| crystal | symmetry | theory | calculated VBM–CBM gap [eV] | observed |
|---|---|---|---|---|
| Zn3In2Se6 | #146 | hybrid DFT (HSE06) | 1.86 | - |
| SrAu2GeSe4 | #23 | G0W0 with spin-orbit coupling | 1.79 | - |
| KCu3Te3 | #148 | hybrid DFT (HSE06) | 0.00 | - |
| Td-tungsten ditelluride | - | vdW-DF3-opt2 | 0.00 | WTe2 (1T' monolayer, Pmn21): band gap = 0.06 eV (monolayer, film, doped, ARPES) |
| Cu2GeTe2Se | #36 | hybrid DFT (HSE06) | 0.42 | - |
| sulvanite-type Cu3VTe4 | P-43m | hybrid DFT (HSE06) | 1.10 | - |
| silver metagermanate (Ag2GeO3) | #19 | G0W0 with spin-orbit coupling | 1.58 | Ag2GeO3 (phase not stated): band gap = 1.8 eV |
| Sb2TeBr | #166 | HSEsol | 0.28 | - |
| epsilon-iron monosilicide | #198 | hybrid DFT (HSE06) | 0.00 | band gap = 0.06 eV (B20 cubic chiral, single crystal, electrical resistivity) |
| CaAuP | #194 | DFT-PBEsol | 0.00 | - |
| LaAu3Ga4 | P4/mmm | r2SCAN+rVV10 | 0.00 | - |
| Sr4As2O | #139 | DFT-PBEsol | 1.09 | - |
| MgTe | F-43m | hybrid DFT (HSE06) | 3.27 | band gap = 3.6 eV |
| YCu2ScTe4 | #10 | PBE0 | 1.54 | - |
| Sc2ZrOs2Cd | #123 | DFT (r2SCAN) | 0.00 | - |
| HgGa4As4S | R3m | hybrid DFT (HSE06) | 1.15 | - |
| Zr2NiGa3 | Cm | DFT (r2SCAN) | 0.00 | - |
| rock-salt strontium sulfide | - | DD-RSH-CAM with spin-orbit coupling | 4.23 | band gap = 4.1 eV |
| NaFe4Sb12 | #204 | DFT (r2SCAN) | 0.00 | band gap = 0 eV (a metal, no gap) |
| KGaPH | #156 | hybrid DFT (HSE06) | 2.84 | - |
| CdAlSbTe | #29 | DD-RSH-CAM with spin-orbit coupling | 1.86 | - |
| ordered MgSiSb0.5P1.5 | #5 | G0W0 with spin-orbit coupling | 1.82 | - |
| scandium pyrogermanate (Sc2Ge2O7) | #2 | hybrid DFT (HSE06) | 5.31 | - |
| Hf3SnO8 | #1 | PBE0 | 6.17 | - |
| ThGeO4 | I41/a | DD-RSH-CAM with spin-orbit coupling | 7.46 | - |
| MgAg4In | C2/m | DFT (r2SCAN) | 0.00 | - |
| RbLiTiF6 | P312 | TASK | 6.07 | - |
| zinc-blende CdSe | F-43m | hybrid DFT (HSE06) | 1.47 | band gap = 1.7 eV (zincblende, 300 K) |
| ZnBe3Te4 | #215 | DD-RSH-CAM with spin-orbit coupling | 2.70 | - |
| ZnMnIn4S8 | #8 | hybrid DFT (HSE06) | 1.65 | - |
| Cu2MgSiTe4 | #82 | DD-r2SCANH with spin-orbit coupling | 1.18 | - |
| Cu2GaAlSeS3 | P1 | hybrid DFT (HSE06) | 2.38 | - |